With PET-OMat-S (machine-learned potential), we obtain for Sb2Al2P3As (space group P3m1) (remark: without LO-TO splitting) a highest-frequency Γ mode without LO–TO splitting of 430 1/cm.

With PBE, we obtain for rock-salt titanium(IV) carbide (space group Fm-3m) (remark: without LO-TO splitting) a highest-frequency Γ mode without LO–TO splitting of 517 1/cm.

With r2SCAN, we obtain for L12 scandium trialuminide (space group Pm-3m) (remark: without LO-TO splitting) a highest-frequency Γ mode without LO–TO splitting of 345 1/cm.

In experiments on CaSe (Fm-3m), the highest zone-centre phonon is 168 cm⁻¹ (single crystal, infrared reflection). Calculations on rock-salt CaSe (space group Fm-3m) with PBE (remark: without LO-TO splitting) yield a highest-frequency Γ mode without LO–TO splitting of 169 1/cm.

In the lab, ZrC (Fm-3m) at ambient pressure shows a zone-centre TO phonon of 13 THz (zone-centre optical mode, TO and LO not distinguished). With PBEsol, we obtain for rock-salt zirconium(IV) carbide (space group Fm-3m) (under 12 GPa pressure) (remark: without LO-TO splitting) a highest-frequency Γ mode without LO–TO splitting of 482 1/cm.

With MACE-MPA-0 (machine-learned potential), we obtain for LaCd2Ge2 (space group P-3m1) (remark: without LO-TO splitting) a highest-frequency Γ mode without LO–TO splitting of 134 1/cm.

With PBEsol, we obtain for TiSiN (space group I-4m2) (remark: without LO-TO splitting) a highest-frequency Γ mode without LO–TO splitting of 701 1/cm.

Calculations on ordered Ta0.5Nb0.5P (space group P4/mmm) with PET-OMAD-S (machine-learned potential) (remark: without LO-TO splitting) yield a highest-frequency Γ mode without LO–TO splitting of 371 1/cm.

Calculations on scandium(II) hydride (space group Fm-3m) (in the LuH2 lattice) with PET-OMAD-S (machine-learned potential) (remark: without LO-TO splitting) yield a highest-frequency Γ mode without LO–TO splitting of 1034 1/cm.

With PBEsol, we obtain for WNbMo2 (space group Fm-3m) (remark: without LO-TO splitting) a highest-frequency Γ mode without LO–TO splitting of 250 1/cm.

Calculations on Zr2As2S (space group P-3m1) with PBEsol (remark: without LO-TO splitting) yield a highest-frequency Γ mode without LO–TO splitting of 294 1/cm.

With PBEsol, we obtain for W4Ti (space group R-3m) (remark: without LO-TO splitting) a highest-frequency Γ mode without LO–TO splitting of 293 1/cm.

With PBE, we obtain for IrAu (space group Pm-3m) (remark: without LO-TO splitting) a highest-frequency Γ mode without LO–TO splitting of 166 1/cm.

In experiments on CuAlO2 (rhombohedral delafossite, R-3m) at ambient pressure, the highest zone-centre phonon is 767.2 cm⁻¹ (Raman spectroscopy). Calculations on delafossite copper aluminum dioxide (space group R-3m) (under 2 GPa pressure) with PET-OMAD-S (machine-learned potential) (remark: without LO-TO splitting) yield a highest-frequency Γ mode without LO–TO splitting of 756 1/cm.

With PET-OMAD-S (machine-learned potential), we obtain for In4P3Bi (space group I-42m) (remark: without LO-TO splitting) a highest-frequency Γ mode without LO–TO splitting of 316 1/cm.

With PBEsol, we obtain for Ti2WRu3 (space group P4/mmm) (remark: without LO-TO splitting) a highest-frequency Γ mode without LO–TO splitting of 330 1/cm.